{"compound": "Na2Li4LaSb2As", "space_group": "R3m", "method": "the study of doping limits (r²SCAN+rVV10, against HSE06's band edges)", "p-type doping limit above the valence-band top [eV]": -0.54, "n-type doping limit below the conduction-band bottom [eV]": -0.15}
{"compound": "Bi8Ge3O18", "space_group": "P1", "system": "(100)-oriented surface", "method": "r2SCAN meta-GGA", "surface energy [J/m2]": 0.5}
{"compound": "ZrTaSi", "space_group": "I4/mmm", "method": "r2SCAN meta-GGA", "shear modulus [GPa]": 73.8, "Young's modulus [GPa]": 192}
{"compound": "KLaMgTeO6", "space_group": "I-4", "method": "r2SCAN meta-GGA", "volume [Å³/atom]": 12}
{"compound": "BeCdSi2As4", "space_group": "I-4", "system": "(110)-oriented surface", "method": "r2SCAN meta-GGA", "surface energy [J/m2]": 0.7}
{"compound": "hollandite-type KMn4O8", "method": "DFT (PBEsol)", "shear modulus [GPa]": 62, "Young's modulus [GPa]": 165}
{"compound": "manganese mononitride", "space_group": "P63/mmc", "expt.": "MnN (I4/mmm): bulk modulus = 173 GPa (powder, X-ray diffraction in a diamond anvil cell)", "method": "r2SCAN meta-GGA", "bulk modulus [GPa]": 201}
{"compound": "PtGeTe", "space_group": "Pca21", "method": "r²SCAN+rVV10", "density [g/cm³]": 10.61, "energy above competing phases [meV/atom]": 9, "cohesive energy [eV/atom]": 4.73}